DFT results

* Ge3SiC [R3m], -1% uniaxial strain along [0001]: PET-OMat-S (machine-learned potential) atomic volume 18.2 A^3/atom
* InCu3O2 [R-3m, No. 166], (0001) biaxial strain, ε = +0.8%: GGA-PBEsol atomic volume 15.5 A^3/atom
* MnFeCo2 [P2/m], +1% uniaxial strain along [100]: MEAM (force field) atomic volume 11.4 A^3/atom
* CaZrFe4 [F-43m]: GGA-PBEsol atomic volume 14.3 A^3/atom
* CsBa [C2/m, No. 12], uniaxially strained by +0.5% along [010]: PET-MAD-S 1.6 (machine-learned potential) atomic volume 85.8 A^3/atom
* alpha-LiAlO2 [R-3m, No. 166], (11-20) biaxial strain, ε = -0.5%: rigid-ion Morse (force field) atomic volume 7.9 A^3/atom [experiment: unstrained LiAlO2 (P41212): volume 10.52 Å³/atom (diffraction)]
* Sn3S2Se [P-3m1, No. 164]: r²SCAN atomic volume 25.4 A^3/atom
* GaAlSb2 [C2/m]: r²SCAN atomic volume 23.2 A^3/atom